First-principles data

r²SCAN predicts that hexagonal TlFe₃Te₃ in P6₃/m has an atomic volume of 23.5 Å3/atom. Measurements on TlFe3Te3 (P63/m) find a volume of 22.84 Å³/atom (diffraction).
r²SCAN gives hexagonal ScNbVB₆ in P6̄m2 a modulus of rigidity of 230 GPa and a Young's modulus of elasticity of 525 GPa.
r²SCAN predicts that hexagonal uranium diboride in P6/mmm (spin polarisation off) has a formation energy from the elements of -0.58 eV per atom. In experiments on UB2 (P6/mmm), the formation enthalpy is -39.3 kcal/mol (298 K).
LDA gives RbLi4F5 in I41/amd (compare: mixture) a V_LDA of 10.10 Å3/atom and an energy of formation ΔEf (DFT-LDA) of -3.067 eV per atom.
r2SCAN+D4, fully quasi-harmonic predicts that cubic Ag₃SO₄ in Fm3̄m has a r2SCAN full-QHA average linear CTE at 300 K of 21.0 ppm/K.
r2SCAN+rVV10 gives orthorhombic CaHfO₂(OH)₂ in P2₁2₁2 an atomic volume of 10.6 Å3/atom.
GGA-PBE gives K3Ta3O6(BO3)2 in P-62m a mass density of 5.39 g/cm³, an energy above the convex hull of competing phases of -18 meV atom⁻¹ and a cohesion energy of 6.49 eV per atom. As measured, it has a density of 5.61 g/cm³ (single crystal, measured density).
r²SCAN gives monoclinic Na₄Ca₃Pb₂O₉ in C2/m an atomic volume of 13.1 Å3/atom.